Simulation summary

Task: estimate the rVV10 result for Se2 Te2 Ti1 W1 [P-6m2] (remark: without LO-TO splitting).
Answer: highest zone-center phonon frequency 269 cm⁻¹

In the lab, Si0.5Ge0.5 (diamond-type random alloy, Fd-3m) shows a highest zone-centre phonon of 490 cm⁻¹ (film, 300 K, Raman scattering).
Task: estimate the DFT (LDA) result for ordered Si0.5Ge0.5 [P63mc] (-0.5% (10-10) biaxial strain) (remark: without LO-TO splitting).
Answer: highest zone-center phonon frequency 419 cm⁻¹

As measured, unstrained WSe2 (P63/mmc) has a highest zone-centre phonon of 310 cm⁻¹ (resonant Raman scattering).
Q: What does rVV10 give for 2H-WSe2 [P63/mmc] (+4.5% shear strain between [1-100] and [11-20]) (remark: without LO-TO splitting)?
A: The highest zone-center phonon frequency is 290 cm⁻¹.

Q: What does DFT-PBEsol give for titanium monoselenide (TiSe) [P63/mmc] (under uniaxial strain of +1% in the [0001] direction) (remark: without LO-TO splitting)?
A: The highest zone-center phonon frequency is 268 cm⁻¹.

Experimentally, unstrained KNbO3 (R3m) has a highest zone-centre phonon of 600 cm⁻¹ (A1(TO) frequency).
Q: What does DFT-r2SCAN give for rhombohedral potassium niobate (+1% (11-20) biaxial strain) (remark: without LO-TO splitting)?
A: The highest zone-center phonon frequency is 602 cm⁻¹.

Task: estimate the DFT-PBEsol result for Ti3SiC [Pm-3m] (remark: without LO-TO splitting).
Answer: highest zone-center phonon frequency 724 cm⁻¹

Task: estimate the DFT-r2SCAN result for Ba1 Cu2 S2 [I41/amd] (remark: without LO-TO splitting).
Answer: highest zone-center phonon frequency 394 cm⁻¹

Experimentally, unstrained Sb (R-3m) has a highest zone-centre phonon of 150.8 cm⁻¹ (single crystal, 290 K, femtosecond pump-probe reflectivity).
Task: estimate the DFT-r2SCAN result for A7 antimony (+1.5% (10-10) biaxial strain) (remark: without LO-TO splitting).
Answer: highest zone-center phonon frequency 160 cm⁻¹

Q: What does DFT-r2SCAN give for Rb2RuO2Cl4 [I4/mmm] (on the lattice of Cs2RuO2Cl4) (remark: without LO-TO splitting)?
A: The highest zone-center phonon frequency is 911 cm⁻¹.

Task: estimate the PET-OMat-S (machine-learned potential) result for Ni1 V2 [Fmmm] (-1% (010) biaxial strain) (remark: without LO-TO splitting).
Answer: highest zone-center phonon frequency 294 cm⁻¹

Q: What does SevenNet-l3i5 (machine-learned potential) give for Au1 La1 Sn1 Zn2 [I4mm] (remark: without LO-TO splitting)?
A: The highest zone-center phonon frequency is 166 cm⁻¹.

Task: estimate the DFT-HSE06 result for Cd1 S3 Te1 Zn3 [Cm] (under uniaxial strain of +3% in the [100] direction) (remark: without LO-TO splitting).
Answer: highest zone-center phonon frequency 296 cm⁻¹

Task: estimate the DFT-PBEsol result for B6 Hf2 Ti1 [P6/mmm] (remark: without LO-TO splitting).
Answer: highest zone-center phonon frequency 888 cm⁻¹

Task: estimate the PET-MAD-S 1.6 (machine-learned potential) result for La4 Sc1 [R-3m] (P = 1.5 GPa) (remark: without LO-TO splitting).
Answer: highest zone-center phonon frequency 138 cm⁻¹

Q: What does PET-OMAD-S (machine-learned potential) give for C1 Ti2 Zr1 [P63/mmc] (remark: without LO-TO splitting)?
A: The highest zone-center phonon frequency is 641 cm⁻¹.

Q: What does DFT-HSE06 give for Ge4 Ni2 Pd1 [R-3m] (+4.5% (0001) biaxial strain) (remark: without LO-TO splitting)?
A: The highest zone-center phonon frequency is 271 cm⁻¹.

Task: estimate the MACE-MPA-0 (machine-learned potential) result for WRu2Ni [P4/mmm] (-1% uniaxial strain along [001]) (remark: without LO-TO splitting).
Answer: highest zone-center phonon frequency 208 cm⁻¹

As measured, unstrained C (diamond, Fd-3m) has a highest zone-centre phonon of 1332 cm⁻¹ (single crystal, T2g, Raman).
Task: estimate the rVV10 result for rhombohedral graphite (carbon) ([1-100], [11-20] shear strain component = +3.38%) (remark: without LO-TO splitting).
Answer: highest zone-center phonon frequency 1565 cm⁻¹

Q: What does DFT-PBEsol give for Al1 In1 La1 [P63/mmc] (remark: without LO-TO splitting)?
A: The highest zone-center phonon frequency is 271 cm⁻¹.

Task: estimate the r2SCAN+D3(BJ) result for Bi1 Mo1 Sb1 [I4/mmm] (P = 2 GPa) (remark: without LO-TO splitting).
Answer: highest zone-center phonon frequency 255 cm⁻¹

Q: What does DFT-r2SCAN give for magnesium cyanamide (MgCN2) [R-3m] (-2% (0001) biaxial strain) (remark: without LO-TO splitting)?
A: The highest zone-center phonon frequency is 2162 cm⁻¹.

Task: estimate the DFT-HSE06 result for Hf3Zn [P4/mmm] (remark: without LO-TO splitting).
Answer: highest zone-center phonon frequency 166 cm⁻¹

Task: estimate the r2SCAN+D3(BJ)-ATM result for Ba1 Ge1 O6 Te1 [P-6c2] (remark: without LO-TO splitting).
Answer: highest zone-center phonon frequency 738 cm⁻¹

Q: What does DFT-r2SCAN give for diindium pentatelluride (In2Te5) [I4/m] (-4.5% equibiaxial strain in (001), other strain components zero) (remark: without LO-TO splitting)?
A: The highest zone-center phonon frequency is 197 cm⁻¹.

Measurements on unstrained SiS2 (bulk chain structure of edge-sharing tetrahedra, Ibam) find a highest zone-centre phonon of 630 cm⁻¹ (Raman).
Task: estimate the rev-vdW-DF2 result for orthorhombic silicon disulfide [Ibam] (under uniaxial strain of -0.5% in the [100] direction) (remark: without LO-TO splitting).
Answer: highest zone-center phonon frequency 600 cm⁻¹

Task: estimate the r2SCAN+D3(BJ) result for Ge1 Hf2 S4 Se2 [Cm] (under uniaxial strain of -1% in the [010] direction) (remark: without LO-TO splitting).
Answer: highest zone-center phonon frequency 362 cm⁻¹

Q: What does EAM (force field) give for TaPt5 [C2/m] (-1.5% biaxial strain in the (001) plane) (remark: without LO-TO splitting)?
A: The highest zone-center phonon frequency is 162 cm⁻¹.

Q: What does MACE-MPA-0 (machine-learned potential) give for Al1 Cu1 Sr2 [R3m] (remark: without LO-TO splitting)?
A: The highest zone-center phonon frequency is 228 cm⁻¹.

In the lab, TiCoSb (F-43m) shows a highest zone-centre phonon of 264 cm⁻¹ (half-Heusler, 300 K, Raman spectroscopy).
Q: What does DFT-PBEsol give for half-Heusler titanium cobalt antimonide (remark: without LO-TO splitting)?
A: The highest zone-center phonon frequency is 265 cm⁻¹.

Task: estimate the DFT-PBEsol result for B1 Ga2 P3 [P3m1] (-0.75% (0001) biaxial strain) (remark: without LO-TO splitting).
Answer: highest zone-center phonon frequency 719 cm⁻¹

Task: estimate the r2SCAN+D3(BJ)-ATM result for RbKInF5 [Pmmm] (remark: without LO-TO splitting).
Answer: highest zone-center phonon frequency 567 cm⁻¹

Q: What does DFT-HSE06 give for Hf1 In4 Sc3 [I4/mmm] (remark: without LO-TO splitting)?
A: The highest zone-center phonon frequency is 258 cm⁻¹.